DFT results

We ran TPSS on KBaHgBi in No. 216 and found that its formation enthalpy is -0.65 eV atom⁻¹.
We ran GGA-PBEsol on Li2PtAl in No. 216 and found that its elastic modulus C44 is 66.18 GPa, its Poisson's ratio (Voigt–Reuss–Hill average) is 0.305, its polycrystalline longitudinal sound velocity is 4.487 km s⁻¹, its transverse wave speed c_T in a polycrystalline solid is 2.375 km s⁻¹ and its Debye temperature from elastic constants is 332.4 K.
We ran SevenNet-l3i5 (machine-learned potential) on Ti4CdSb in No. 187 and found that its mean atomic volume is 17.9 Å³/atom.
We ran mTASK on Ba2SrZr2HfO9 in No. 164 (remark: doubtful) and found that its hole effective mass (harmonic mean over directions) is 1.287 m_e.
We ran MACE-MPA-0 (machine-learned potential) on Cs2MoBr5I in No. 107 (-2.25% biaxial strain in (001), no Poisson relaxation) and found that its strain-induced change in total energy is 2.684 meV/atom and its average of the two in-plane principal stresses (tension taken as positive) is -0.539 GPa.
We ran BLYP on Ga2PAs in No. 8 ((010) in-plane biaxial strain of +1%) and found that its theoretical band gap is 0.78 eV. Measurements on unstrained Ga2PAs (alloy, F-43m) find a band gap of 2.0 eV (300 K).
We ran HSE on In4Ga2P5As in P3m1 and found that its theoretical band gap is 0.93 eV.
When Co5Ni2Si2Ge2 in No. 156 is calculated with r²SCAN, the magnetic moment per atom is 0.34 μ_B/atom.
We ran HSE on calcite-type GaBO3 in R-3c and found that its theoretical density is 4.962 g/cm^3, its mean nearest-neighbour distance is 1.499 angstrom, its lattice constant a is 4.575 angstrom, its length of lattice vector c is 14.24 angstrom and its avg. NN distance at the Ga site (6 neighbors) is 1.996 angstrom. When it is measured, a = 4.571, c = 14.192 Å (single crystal, 293 K, single-crystal X-ray diffraction).
When TiTe2 in No. 194 is calculated with HSE06+D3(BJ) (remark: doubtful: it includes the strain energy of another functional's geometry), the formation enthalpy is -0.69 eV atom⁻¹. In experiments on TiTe2 (P-3m1), the formation enthalpy is -50.9 kcal/mol.
We ran r²SCAN on Be2SnPbSb4 in I-4 and found that its formation enthalpy is 0.01 eV atom⁻¹.
We ran r²SCAN on Ba2CuInO3S in No. 129 and found that its strong optical absorption onset E_onset at 10 μm⁻¹ is 2.984 eV, its optical reflectance for 589 nm light is 17.94 %, its 589 nm refractive index is 2.457, its k at 589 nm is 0.163, its 193 nm refractive index is 2.518 and its k at 193 nm is 0.986.